First-principles data

Task: estimate the DFT-PBEsol result for SrCa3Ni4C4 (I-42m).
Answer: density of electronic states g(E) within roughly 0.4 eV on either side of the Fermi level 0.447 states/eV per atom, highest Γ-point phonon frequency of the simulation cell 833.0 cm⁻¹ and enthalpy of mixing ΔH_mix from the P42/mmc end members CaNiC and SrNiC 4.802 meV atom⁻¹

Q: What does DFT-HSE06 give for Ca3SSe2 (P-3m1)?
A: The computed energy gap is 3.1 eV.

Task: estimate the vdW-DF2 result for 1T-stannic sulfide (+1.6% uniaxial strain along [11-20]).
Answer: strain-induced change in total energy 1.575 meV atom⁻¹ and axial stress under uniaxial loading (tensile positive) 1.242 GPa

Q: What does MACE-MPA-0 (machine-learned potential) give for lead cadmium tin telluride (Pb4Cd2SnTe7) (R3m) (remark: without LO-TO splitting)?
A: The highest phonon wavenumber at q = 0 (without LO–TO splitting) is 136 cm⁻¹.

Q: What does PET-MAD-S 1.6 (machine-learned potential) give for nickel monogermanide (P4/nmm)?
A: The lowest optical phonon frequency at Γ (imaginary shown as negative) is 109.1 cm⁻¹.

Task: estimate the DFT-PBEsol result for TiAu2In (Fm-3m).
Answer: lattice parameter a 6.560 angstrom, volumetric mass density 13.09 g/cc and mean nearest-neighbour distance 2.841 angstrom
In experiments on it, a = 6.527 Å (diffraction).

Task: estimate the DFT-PBEsol result for the Ti-Cu-Ga compound TiCu2Ga (F-43m).
Answer: bulk modulus 145 GPa

Q: What does DFT-PBEsol give for vanadium(IV) oxide (Fm-3m)?
A: The lowest optical phonon frequency at Γ (imaginary shown as negative) is -70.12 cm⁻¹.

Q: What does OFR2 give for ZnRh2Pt (I4/mmm) (remark: doubtful: it includes the strain energy of another functional's geometry)?
A: The formation energy per atom is -0.2 eV atom⁻¹.

Task: estimate the BEEF-vdW result for strontium platinum germanide (SrPtGe3) (I4mm).
Answer: volume per atom 22 Å³/atom

Task: estimate the OFR2 result for yttrium tin arsenide (YSnAs2) (P4/mmm) (remark: doubtful).
Answer: density of electronic states g(E) within roughly 0.4 eV on either side of the Fermi level 0.329 states/eV per atom

Q: What does HSE06+D3(BJ) give for ZrPb2S5Se (P3m1)?
A: The lowest optical phonon frequency at Γ (imaginary shown as negative) is 22.02 cm⁻¹.

Task: estimate the DFT-HSE06 result for Ba5Se4Te (I4/m).
Answer: θ_D from the mean sound velocity 204.5 K

Q: What does DFT-PBEsol give for infinite-layer CaCuO2 (-2% uniaxial strain along [100]) (remark: without LO-TO splitting)?
A: The highest phonon wavenumber at q = 0 (without LO–TO splitting) is 671 cm⁻¹.
Experiment gives CaCuO2 (infinite-layer, P4/mmm) a highest zone-centre phonon of 573 cm⁻¹ (film, 300 K, infrared reflectivity).

Q: What does DFT-HSE06 give for SiSeH2 (Cm)?
A: The computed direct gap E_g,dir is 2.960 eV.

Q: What does DFT-r2SCAN give for titanium tungsten molybdenum silicide (TiW2MoSi8) (Cmmm)?
A: The formation energy per atom is -0.4 eV atom⁻¹.

Task: estimate the rev-vdW-DF2 result for the Ca-In-Al compound Ca3In2Al (P4/mmm) (remark: doubtful: it includes the strain energy of another functional's geometry).
Answer: formation energy per atom -0.4 eV atom⁻¹

Q: What does DFT-PBEsol give for Ba4YLu3O10 (C2)?
A: The mean electronic dielectric constant ε_∞ is 4.118 and the directionally averaged long-wavelength refractive index is 2.029.

Task: estimate the DFT-PBEsol result for the Au-Sn compound AuSn2 (I4/mcm).
Answer: volumetric mass density 10.36 g/cc, mean nearest-neighbour distance 2.952 angstrom, lattice parameter a 6.960 angstrom, unit cell dimension c 5.748 angstrom and average of the 10 shortest interatomic distances from the Au site 2.968 angstrom
In experiments on AuSn2 (ε, orthorhombic, Pbca), the density is 10.07 g/cm³.

Task: estimate the DFT-PBEsol result for Na2BeGeSe3S (P1) (-0.75% biaxial strain in the (001) plane).
Answer: static dielectric constant κ 10

Q: What does HISS give for the Ca-Pt-Cu compound CaPtCu2 (R3m) (on the lattice of CaNiCu2)?
A: The computed energy gap is 0.0 eV.

Task: estimate the PET-OMAD-S+D3(BJ) (machine-learned potential) result for tetragonal silicon(IV) sulfide (-1.6% biaxial strain in the (110) plane).
Answer: isotropic average of the lattice thermal conductivity tensor at 300 K 9.105 W m⁻¹ K⁻¹, lattice contribution to the thermal conductivity normal to the c axis at 300 K 8.061 W m⁻¹ K⁻¹, c-axis component of the lattice thermal conductivity tensor at 300 K 11.19 W m⁻¹ K⁻¹ and mean κ_lat of the monoisotopic crystal at T = 300 K 9.252 W m⁻¹ K⁻¹

Task: estimate the MS1 result for the In-Cu-Sn compound InCu4Sn (F-43m).
Answer: volume per atom 15 Å³/atom

Q: What does rMS-RPBEl give for AgTlTe (P-6m2) (remark: doubtful: it includes the strain energy of another functional's geometry)?
A: The energy relative to the Pnma phase is 9.44 meV atom⁻¹.

Task: estimate the N12 result for francium cesium chloride (FrCs3Cl4) (Cmmm).
Answer: effective mass of electrons 0.42 m_e

Q: What does MACE-MPA-0 (machine-learned potential) give for the Ti-Nb-Al compound TiNbAl4 (F-43m)?
A: The aggregate compressional wave velocity V_P is 8.161 km s⁻¹, the transverse sound velocity v_t of the polycrystalline aggregate is 4.631 km s⁻¹ and the θ_D from the mean sound velocity is 607.0 K.

Task: estimate the DFT-PBEsol result for Ag2H6As2IBr (Pm).
Answer: formation energy per atom -0.1 eV atom⁻¹

Task: estimate the DFT-r2SCAN result for Ga4Al2N4SbP (Cm).
Answer: lattice parameter a 5.994 angstrom, b lattice parameter 10.38 angstrom, unit cell dimension c 5.987 angstrom, volumetric mass density 5.121 g/cc, mean nearest-neighbour distance 2.021 angstrom and conventional unit cell angle β 109.4 °

Task: estimate the DFT (LDA) result for the Ca-In-Al compound CaInAl (P-62m).
Answer: volume per atom 23 Å³/atom

Q: What does r2SCAN+rVV10 give for Ge2S3Se (Pm) (+2% biaxial strain in the (100) plane)?
A: The longest center-to-vertex distance in the Ge coordination polyhedron is 2.544 angstrom and the perpendicular strain ε_⊥ along the (100) normal is -1.496 %.

Q: What does TASK give for cesium thallium bromide (CsTlBr2) (R-3m) (remark: doubtful)?
A: The orientationally averaged effective hole mass (harmonic average) is 1.760 m_e.

Task: estimate the HSE12s result for zinc-blende indium monobismuthide (remark: doubtful: it includes the strain energy of another functional's geometry).
Answer: energy relative to the P4/nmm phase -55.23 meV atom⁻¹